Simulation summary

According to PBE+D3, orthorhombic Ga₂AlAs₃ (gallium aluminum arsenide) [Imm2] (ε_[010] = +1.6%, uniaxial) has a volume of 23.5 Å³/atom.

At the PBE level, HgMnS2 [Cm] (on the lattice of CdMnS2) shows a magnetic moment of 0.00 μB/atom.

At the HSE06 level, rhombohedral Ge₂SiN₄ [R3m] shows a theoretical band gap of 3.24 eV.

Experimentally, unstrained ZnSnO3 (R-3) has a band gap of 3.7 eV (powder, optical absorption). At the HSE06@PBE level, ilmenite-type zinc metastannate [R-3] (+0.5% (0001) biaxial strain) shows a theoretical band gap of 3.18 eV.